First-principles data

monoclinic Na20Ag3BiGe8Se28 in P2, #3 by HSEsol → enthalpy of formation -0.82 eV/atom
GeAs in Cmc21 by DFT-r2SCAN → enthalpy of formation -0.06 eV/atom
rhombohedral W2TeSe3 in R3m, #160 by r²SCAN+rVV10 → enthalpy of formation -0.47 eV/atom
Ir2Te3Se3 in Fdd2 by r²SCAN+rVV10 → enthalpy of formation -0.31 eV/atom
triclinic lithium aluminum niobium oxide (Li7AlNb2O10) in P-1, #2 by PBE0 → enthalpy of formation -2.57 eV/atom
BaSb3 in C2/m by r²SCAN+rVV10 → enthalpy of formation -0.69 eV/atom
hexagonal titanium cobalt arsenide (TiCoAs) in P-62m, #189 by DFT-r2SCAN → enthalpy of formation -0.72 eV/atom
Ga3W2Se7 in P-6 by vdW-DF-cx → enthalpy of formation -0.54 eV/atom
ZrRuTe in F-43m by DFT-r2SCAN → enthalpy of formation -0.83 eV/atom
CsPt3In4Ga2 in P3m1 by r²SCAN+rVV10 → enthalpy of formation -0.48 eV/atom
ThIr2 in Fd-3m by DFT-r2SCAN → enthalpy of formation -0.86 eV/atom; vs experimental value: formation enthalpy = -234 kJ/mol (high-temperature direct synthesis calorimetry)
cubic Rb2TlAsO3 in P213, #198 by DFT-r2SCAN → enthalpy of formation -1.50 eV/atom
trigonal magnesium hafnium nitride (Mg3Hf6N8) in P-3m1, #164 by DFT-r2SCAN → enthalpy of formation -1.64 eV/atom
orthorhombic lead lutetium sulfide (PbLu2S4) in Pnma, #62 by r²SCAN+rVV10 → enthalpy of formation -1.88 eV/atom
tetragonal potassium nickel germanide (KNi5Ge3) in P4/mmm, #123 by DFT-r2SCAN → enthalpy of formation -0.20 eV/atom
pyrochlore Dy2Ru2O7 by DFT-r2SCAN → enthalpy of formation -2.48 eV/atom
rhombohedral Ge3Te4 in R-3m, #166 by r²SCAN+rVV10 → enthalpy of formation -0.03 eV/atom
cubic La3N4H3 in Fm-3m, #225 by DFT-r2SCAN → enthalpy of formation -1.01 eV/atom
monoclinic Ga2Ge2O7 in P21/c, #14 by DFT-r2SCAN → enthalpy of formation -1.89 eV/atom
orthorhombic Zr2SeS3 in Imm2, #44 by r²SCAN+rVV10 → enthalpy of formation -1.73 eV/atom
triclinic Cs2Sb3As3Te in P-1, #2 by r²SCAN+rVV10 → enthalpy of formation -0.33 eV/atom
orthorhombic zirconium molybdenum nitride (ZrMoN2) in Pnma, #62 by DFT-r2SCAN → enthalpy of formation -1.28 eV/atom
orthorhombic sodium rhodium hydride (NaRh2H7) in Cmmm, #65 by DFT-r2SCAN → enthalpy of formation -0.15 eV/atom
monoclinic lithium indium nitride (Li3In17N18) in Cm, #8 by r²SCANh → enthalpy of formation -0.13 eV/atom
rhombohedral Na3Lu4YAg2O10 in R-3m, #166 by DFT-r2SCAN → enthalpy of formation -2.81 eV/atom
tetragonal sodium aluminum tin arsenide (Na2Al2SnAs4) in P-421m, #113 by r²SCAN+rVV10 → enthalpy of formation -0.45 eV/atom
orthorhombic LiMgAsO4 in Pnma, #62 by r²SCAN+U → enthalpy of formation -2.27 eV/atom
monoclinic calcium iridium oxide (CaIrO3) in P21/c, #14, no spin by DFT-r2SCAN → enthalpy of formation -1.84 eV/atom
monoclinic tantalum niobium gold carbide (Ta7Nb2Au4C6) in P2/m, #10 by DFT-r2SCAN → enthalpy of formation -0.51 eV/atom
cubic Pt-In-Sn compound Pt3In3Sn4 in Im-3m, #229 by DFT-r2SCAN → enthalpy of formation -0.40 eV/atom
monoclinic Ni-Pd compound Ni3Pd in C2/m, #12 by DFT-r2SCAN → enthalpy of formation 0.04 eV/atom
cubic Sr-Mg-Rh compound Sr3Mg8Rh4 in Fm-3m, #225 by DFT-r2SCAN → enthalpy of formation -0.28 eV/atom